Computed values

Q: What does r2SCAN+rVV10 give for tetragonal Ge$_3$S$_2$Te (I4/mmm, No. 139)?
A: The volume is 21.9 Å³ per atom.

Task: estimate the LDA result for hexagonal C$_2$HfSi (P6$_3$mc, No. 186).
Answer: volume 12.7 Å³ per atom

Task: estimate the r²SCAN result for rhombohedral Cl$_2$Li$_5$N (R$\bar{3}$m, No. 166).
Answer: volume 13.5 Å³ per atom

Task: estimate the PBE result for tetragonal GeSiSn$_2$ (P$\bar{4}$m2, No. 115).
Answer: volume 28.9 Å³ per atom

Q: What does SevenNet-l3i5 (machine-learned potential) give for gamma-CuTi (+0.8% [100] uniaxial strain)?
A: The volume is 14.4 Å³ per atom.
Experiment gives unstrained CuTi (P4/nmm) a volume of 14.22 Å³/atom (diffraction).

Q: What does MACE-MPA-0 (machine-learned potential) give for Sr2BiNbO6 (Pmm2)?
A: The volume is 17.5 Å³ per atom.

Q: What does PBEsol give for ThGeO4 (I41/amd) (-2% uniaxial strain along [100])?
A: The volume is 14.1 Å³ per atom.
Experimentally, unstrained ThGeO4 (I41/amd) has a volume of 14.24 Å³/atom (diffraction).

Q: What does PBE give for Ga5AlAsSb5 (Cm)?
A: The volume is 29.0 Å³ per atom.

Q: What does r²SCAN give for monoclinic AlInSe$_3$ (Cm, No. 8)?
A: The volume is 24.6 Å³ per atom.

Task: estimate the PBEsol result for monoclinic Al$_4$GaN$_6$Y (Cm, No. 8) (+3% (100) biaxial strain).
Answer: volume 12.1 Å³ per atom

Task: estimate the PBEsol result for Cs2AuBiBr6 (P4/mmm).
Answer: volume 35.8 Å³ per atom

Task: estimate the r²SCAN result for tetragonal CNTi$_2$ (P4/mmm, No. 123).
Answer: volume 9.8 Å³ per atom

Task: estimate the PBEsol result for tetragonal BiNa$_2$SbSc (P4/nmm, No. 129) (at 2 gigapascals).
Answer: volume 28.1 Å³ per atom

Q: What does PBE give for MgZn4CdO6 (P3m1) (+1.6% biaxial strain in the (0001) plane)?
A: The volume is 13.2 Å³ per atom.

Task: estimate the PET-OMAD-S (machine-learned potential) result for Ag5As (R32) (+0.8% biaxial strain in the (0001) plane).
Answer: volume 17.0 Å³ per atom

Q: What does PBEsol give for BaCaW2O8 (#82) ((001) plane strained biaxially by -1.5%)?
A: The volume is 14.5 Å³ per atom.

Q: What does rev-vdW-DF2 give for Mo2SeTe3 (Pm) (+1% biaxial strain in the (001) plane)?
A: The volume is 24.5 Å³ per atom.

Q: What does r²SCAN give for simple cubic Sb?
A: The volume is 29.6 Å³ per atom.
In experiments on it, the volume is 31.55 Å³/atom (diffraction).

Q: What does PBE give for PtSi4 (P4/nbm)?
A: The volume is 15.3 Å³ per atom.

Task: estimate the BKS (force field) result for SiO2 (P6222) (-3% biaxial strain in the (10-10) plane).
Answer: volume 13.4 Å³ per atom
In the lab, unstrained SiO2 (P6222) shows a volume of 13.23 Å³/atom (diffraction).

Q: What does PBEsol give for Li2CuAlAs2 (R3m) (at 10 GPa)?
A: The volume is 14.7 Å³ per atom.

Q: What does PBEsol give for trigonal Ge$_4$Si$_5$Sn$_3$ (P3m1, No. 156) (-1% (0001) biaxial strain)?
A: The volume is 23.9 Å³ per atom.

Task: estimate the rev-vdW-DF2 result for fcc Pt (-1.5% (001) biaxial strain).
Answer: volume 15.3 Å³ per atom
Experiment gives unstrained Pt (Fm-3m) a volume of 15.08 Å³/atom (diffraction).

Q: What does PBE give for tetragonal Pb$_2$Pd (I4/mcm, No. 140) (at 0.5 gigapascals)?
A: The volume is 24.9 Å³ per atom.
When Pb2Pd (I4/mcm) at ambient pressure is measured, the volume is 22.95 Å³/atom (diffraction).

Task: estimate the LDA result for Ge3N4 (P31c).
Answer: volume 12.2 Å³ per atom

Q: What does PET-OMat-S (machine-learned potential) give for hexagonal MnNbSi (P$\bar{6}$2m, No. 189) (-3% (0001) biaxial strain)?
A: The volume is 13.7 Å³ per atom.
Experimentally, unstrained MnNbSi (P-62m) has a volume of 14.07 Å³/atom (diffraction).

Task: estimate the PBE+D3(BJ) result for tetragonal MoSe$_{12}$W$_3$ (P4, No. 75) (at 2 gigapascals).
Answer: volume 25.5 Å³ per atom

Task: estimate the LDA result for Te (P3121).
Answer: volume 31.0 Å³ per atom
As measured, Te (P3121) has a volume of 33.99 Å³/atom (diffraction).

Task: estimate the PBE+D3(BJ) result for trigonal SSeSi (P3m1, No. 156).
Answer: volume 19.3 Å³ per atom

Q: What does PBE give for monoclinic Hf$_2$O$_8$TiV (P2/m, No. 10)?
A: The volume is 11.5 Å³ per atom.

Task: estimate the rigid-ion Morse (force field) result for rhombohedral MnO$_3$Zr (R3c, No. 161) (remark: not the ground state).
Answer: volume 12.4 Å³ per atom

Q: What does MACE-MPA-0 (machine-learned potential) give for trigonal N$_3$Ta$_2$W (P3, No. 143)?
A: The volume is 11.0 Å³ per atom.